First-principles data

tetragonal HfMo4N4Zr3 in #107; r²SCAN; formation enthalpy -1.3 eV atom⁻¹
γ-NOTa, (001)-plane biaxial strain: -0.8%; DD-r2SCANH; calculated bandgap 3.7 eV [observed: unstrained NOTa (C2/m): band gap 2.03 eV (powder, optical)]